Calculated properties

With optB86b-vdW, we obtain for Ti2Ta2W2C3 [No. 12] (remark: doubtful) a density of states within about 0.2 eV of the Fermi level of 0.329 states/eV per atom.

Calculations on ZrNi2Cd5 [No. 139] with PBEsol+DMFT yield a largest lasting moment of a d shell in the paramagnet of 0.052 μB, a largest instantaneous moment of a d shell of 0.883 μB and a mass enhancement of the quasiparticles of 1.150.

Calculations on Mg6MnO8 [No. 225] (ε_[001] = +1%, uniaxial) with PBEsol+SOC yield a net magnetic moment of 0.20 μB per atom.

Calculations on ZrTiO4 (zirconium titanate) [No. 113] with GW (G0W0 from r2SCAN) yield a calculated smallest direct gap of 3.996 eV. As measured, ZrTiO4 (alloy, Pbcn) has a band gap of 3.65 eV (diffuse reflectance at room temperature).

With hybrid DFT (HSE06), we obtain for orthorhombic copper germanium selenide (remark: doubtful: it includes the strain energy of another functional's geometry) a formation energy of -0.35 eV per atom. When Cu2GeSe3 (Imm2) is measured, the formation enthalpy is -173.9 kJ/mol, or -0.3004 eV/atom (298 K, EMF).

With TM, we obtain for Sn2Pb2SeTe3 [No. 65] (pressure: 1 GPa) a volume of 30.6 Å³ per atom.

With PBEsol0, we obtain for RuAgF6 [No. 148] a largest spin moment on one atom of 2.253 μB.

With DFT (PBEsol), we obtain for Zr2OF5 [I4/mmm] a formation energy of -3.51 eV per atom.

With rSCAN, we obtain for fcc molybdenum a density of states within about 0.2 eV of the Fermi level of 1.206 states/eV per atom and a mean Fermi velocity of 5.606 10⁵ m/s.

Calculations on Ba3CaHf2O8 [No. 164] with DFT (PBEsol) yield a hole mass (harmonic mean over directions) of 1.682 m_e.

Calculations on SnGe [C2/m] (+1.6% biaxial strain in the (001) plane) with DFT (PBEsol) yield a density of states within about 0.2 eV of the Fermi level of 0.051 states/eV per atom, an energy relative to the unstrained cell of 4.004 meV/atom and a mean in-plane stress, positive in tension of 1.468 GPa.

Calculations on AgScSeS [No. 160] (using the AgInSeS cell parameters) with hybrid DFT (HSE06) yield a calculated smallest direct gap of 2.780 eV.

With hybrid DFT (HSE06), we obtain for Fe2Mn [No. 164] a net magnetic moment of 2.98 μB per atom.

With SOGGA, we obtain for Mn2CoSi [No. 216] a volume of 10.6 Å³ per atom.

Calculations on Hf2ZrNbS8 [No. 156] (ε_[1-100] = +1.6%, uniaxial) with r2SCAN+D3(BJ) yield a mean transverse strain of -0.285 %.

Calculations on RbSbV2O6 [No. 121] (pressure: 9 GPa) with DFT (r2SCAN) yield a net magnetic moment of 0.20 μB per atom.

Calculations on Sb3Te4 [P63/m] (on the lattice of Sb3Se4) with DFT (r2SCAN) yield a density of states within about 0.4 eV of the Fermi level of 0.445 states/eV per atom.

With vdW-DF-cx, we obtain for Ta2Te3 [No. 12] (biaxial ε_∥ = +1%, (001) plane) a density of states within about 0.2 eV of the Fermi level of 0.362 states/eV per atom.

Calculations on NaFeF6 [R-3] with DFT (PBEsol) (remark: without LO-TO splitting) yield a highest zone-center phonon frequency of 671 cm⁻¹.

With DFT (PBEsol), we obtain for Ni2CuSn [Fm-3m] (at 4 GPa) a density of states within about 0.2 eV of the Fermi level of 0.521 states/eV per atom and a mean Fermi velocity of 6.388 10⁵ m/s.

Calculations on HfScIr2 [No. 131] with hybrid DFT (HSE06) (remark: doubtful: it includes the strain energy of another functional's geometry) yield a formation energy of -1.11 eV per atom.

With DFT (r2SCAN), we obtain for Co13Ir3 [No. 123] a net magnetic moment of 1.78 μB per atom.

Calculations on CuBiO2 [No. 28] with rev-vdW-DF2 (remark: doubtful) yield a mean electron effective mass of 0.61 electron masses.

Calculations on Ti2NbMoSi4 [No. 47] with RPA@r2SCAN yield a formation energy of -0.35 eV per atom.